L12 Ni3Ge: calculated and measured properties

C44
- calculated, r²SCAN+rVV10: 124.2 GPa
- calculated, GGA-PBE: 105.4 GPa
- calculated, vdW-DF2: 81.32 GPa
- calculated, HSE: 115.3 GPa
- calculated, PW91: 100.7 GPa
- calculated, HISS: 120.8 GPa
- calculated, SevenNet-l3i5 (machine-learned potential): 90.63 GPa
- calculated, MACE-MPA-0 (machine-learned potential): 106.1 GPa
- calculated, rVV10: 100.6 GPa
- calculated, PET-OMAD-S (machine-learned potential): 112 GPa
- calculated, DFT-LDA: 125.7 GPa
- calculated, r²SCAN: 119.8 GPa
- calculated, GGA-PBEsol: 121.2 GPa
- calculated, PET-OMat-S (machine-learned potential): 108.3 GPa
- measured: 103 GPa (single crystal)

Formation energy
- calculated, DFT-LDA: -0.348 eV/atom
- calculated, r²SCAN: -0.244 eV/atom
- calculated, MACE-MPA-0 (machine-learned potential): -0.279 eV/atom
- calculated, HSE: -0.245 eV/atom
- calculated, r²SCAN+rVV10: -0.264 eV/atom
- calculated, MS-B86bl: -0.333 eV/atom
- calculated, RPA@r²SCAN: -0.26 eV/atom
- calculated, RPBE: -0.262 eV/atom
- calculated, GGA-PBEsol: -0.344 eV/atom
- calculated, GGA-PBE: -0.286 eV/atom
- calculated, LAK: -0.156 eV/atom
- calculated, rVV10: -0.227 eV/atom
- calculated, PET-OMat-S (machine-learned potential): -0.284 eV/atom
- calculated, MS2: -0.318 eV/atom
- measured: -117 kJ/mol, or -0.303 eV/atom (formation enthalpy)